MgZnSe₂ [#166] / PBEsol / shear modulus (Hill average): 35.14 GPa / Young's modulus (Hill average): 90.82 GPa / elastic constant C11: 124.0 GPa / elastic constant C12: 51.84 GPa / elastic constant C13: 42.92 GPa
SnSi₃O₈ [#71] / SCAN / formation energy: -2.56 eV/atom
ScYN₂ [#160] / PET-OMat-S+D3(BJ) (machine-learned potential) / bulk modulus: 127 GPa
HgZnS₂ [#156] / PBEsol / elastic Debye temperature: 225.3 K
HfTiWC₂ [#160], keeping the HfVWC₂ lattice / r2SCAN / density of states within about 0.2 eV of the Fermi level: 0.245 states/eV per atom
alpha-zirconium [#194], pressurized to 2 GPa / PBEsol / density of states within about 0.2 eV of the Fermi level: 1.015 states/eV per atom / mean Fermi velocity: 3.410 10⁵ m/s / Drude plasma energy (mean over directions): 4.271 eV / Drude plasma energy (in the basal plane): 4.082 eV / Drude plasma energy (along c): 4.626 eV / resistivity times mean free path, ρλ (mean over directions): 11.94 10⁻¹⁶ Ω m²
Zn₄Te₃O [#215] / revTPSS (remark: doubtful: it includes the strain energy of another functional's geometry) / energy of mixing from ZnTe and ZnO in the F-43m structure: 180.8 meV/atom
cubic Laves phase SrRh₂ / PBEsol (remark: without LO-TO splitting) / highest zone-center phonon: 225 cm-1
HfVN₂ [#160] / rVV10 / density of states within about 0.2 eV of the Fermi level: 0.581 states/eV per atom / mean Fermi velocity: 2.500 10⁵ m/s / spin polarisation near the Fermi level: 44.29 %
cubic perovskite potassium magnesium trifluoride / PW91 / calculated band gap: 7.36 eV
hcp cadmium metal, [0001]–[112̄0] shear strain: +1.5% / PET-OMat-S (machine-learned potential) (remark: without LO-TO splitting) / highest zone-center phonon: 101 cm-1
Ge₃Si₅ [#115] / HSE06@PBE / calculated band gap: 1.02 eV
SrAu₂Si₂ [#139] / PET-OMAD-S (machine-learned potential) / volume: 19.4 Å³/atom [lab value: volume 19.36 Å³/atom (diffraction)]
NaInSe2 [R-3m], -3.6% biaxial strain in the (0001) plane, other dimensions held / PBEsol / mean distance to the nearest neighbour: 2.763 Å / shortest distance from Na to its first shell of neighbours: 2.915 Å / longest distance from Na to its first shell of neighbours: 2.915 Å
delafossite CuScO2 [R-3m] / WC (remark: doubtful) / hole mass (harmonic mean over directions): 0.902 m_e
antifluorite Rb2S [Fm-3m] / PBE+D4 (remark: doubtful) / hole mass (harmonic mean over directions): 2.715 m_e